Computed values

monteponite (CdO), (001) slab, 4.7 Å thick by DFT (LDA) → electronic density of states near the Fermi level (within about 0.2 eV) 0.137 states/eV per atom
GaSb, (110) thin film, about 9 Å thick, with phosphorus in place of the outermost antimony by HSE06@PBE → calculated energy band gap 0.76 eV
orthorhombic ordered Ge<sub>0.5</sub>Si<sub>0.5</sub>O<sub>2</sub> (Cmmm, orthorhombic), N-for-O substitution (next to 1 Ge and 2 Si), biaxial ε<sub>∥</sub> = +1% on (001) ≡ {001}_tet, 12.5% N by DFT (LDA) → total spin magnetic moment of the cell 0.984 μ_B, largest local magnetic moment (spin contribution) 0.547 μ_B
Mg2Si (Fm-3m) by PET-OMat-S (machine-learned potential) → ΔH<sub>f</sub> -0.15 eV/atom [lab value: formation enthalpy -67 kJ/mol]
Mn (Fm-3m) by DFT-PBE (remark: doubtful) → average volume per atom 10.8 A^3/atom [lab value: Mn (I-43m): volume 12.21 Å³/atom (298 K, diffraction)]
hexagonal GaSr<sub>6</sub>N<sub>5</sub> (P6<sub>3</sub>/mcm, hexagonal), neutral Cu in an interstitial position, 24-atom host supercell by DFT-PBEsol → greatest distance moved by any host atom 0.063 Å
NbWSe2Te2 (P3m1), neutral Se-on-W antisite, 24-atom cell by optB88-vdW → electronic density of states near the Fermi level (within about 0.4 eV) 0.620 states/eV per atom
monoclinic ordered Si<sub>2.5</sub>Ge<sub>1.5</sub>C (C2, monoclinic), Bi-for-Ge substitution (site 1 of 2), 1-in-9 replacement by PET-MAD-S 1.6+D3(BJ) (machine-learned potential) → substitution energy 1.78 eV
2H-SnS<sub>2</sub>, two-dimensional structure, 3 ML by PBE+D3(BJ) → electron affinity (EA) 5.18 eV [lab value: SnS2 (P-3m1): electron affinity 4.24 eV]
hcp Zn by DFT-PBE → electronic density of states near the Fermi level (within about 0.4 eV) 0.242 states/eV per atom
ScAlN2 (Cm), (010) surface, 5.1 Å film by DFT-PBEsol → E<sub>vac</sub> − E<sub>VBM</sub> 4.26 eV
FeB-type HfSi (Pnma), neutral Si interstitial, 32-atom cell by DFT-r2SCAN → electronic density of states near the Fermi level (within about 0.4 eV) 0.311 states/eV per atom
orthorhombic NiTiGe (001) surface (Pnma, orthorhombic), 10.6 Å thick by DFT (LDA) (remark: doubtful: it includes the strain energy of another functional's geometry) → specific surface energy 2.79 J/m2
In2Sc3AlN6 (Cm) by DFT-PBEsol → crystallographic density D<sub>x</sub> 5.866 g/cm³, mean NN distance 2.175 Å, unit-cell parameter a 10.52 Å, lattice parameter b 3.170 Å, lattice parameter c 8.951 Å, lattice parameter β (conventional cell) 115.5 degrees
cubic diamond (C), (111) slab, H-terminated 12.3 Å slab by DFT-r2SCAN → electron affinity (EA) 0.43 eV
B20 AlPt (001) surface, 12.2 Å thick by WC (remark: doubtful: it includes the strain energy of another functional's geometry) → specific surface energy 1.62 J/m2